Hf₃Nb₃Al₂C₄ (space group P3̄m1, trigonal), ε_[0001] = +1.5%, uniaxial / LDA / density of states within about 0.4 eV of the Fermi energy: 0.319 states/eV per atom
elpasolite Cs₂KScCl₆ / PBEsol / theoretical density: 2.952 g/cm3 / avg. NN distance r_NN: 2.788 Å / lattice parameter a: 10.82 Å / mean Sc-site bond distance (CN = 6): 2.468 Å [experiment: a = 10.88 Å (elpasolite (cubic K2NaAlF6 type), powder X-ray diffraction)]
K₂TeOF₄ (space group Cmcm, orthorhombic), P = 20 GPa / PBEsol / cell volume per atom: 12.4 Å³ per atom [experiment: K2TeOF4 (Cmcm) at ambient pressure: volume 17.95 Å³/atom (diffraction)]
TiO₂ (space group P3₁21, trigonal), ε_[0001] = -1%, uniaxial / PBE / E_strain: 0.293 meV per atom / stress along the uniaxial loading direction (positive for tension): -0.446 GPa